Calculated properties

Task: estimate the r²SCAN result for RbFeSe2 (C2/c) (+1.6% biaxial strain in the (010) plane).
Answer: cell volume per atom 31 Å3/atom

Q: What does optB88-vdW give for β-cristobalite SiO2 (#122)?
A: The cell volume per atom is 14 Å3/atom.
As measured, SiO2 (P3221) has a volume of 12.56 Å³/atom (diffraction).

Q: What does PET-OMat-S (machine-learned potential) give for SiGe3N4 (#6)?
A: The cell volume per atom is 14 Å3/atom.

Q: What does HSE06 give for SnGeSi (#12) (under biaxial strain of -0.8% in the (100) plane)?
A: The cell volume per atom is 25 Å3/atom.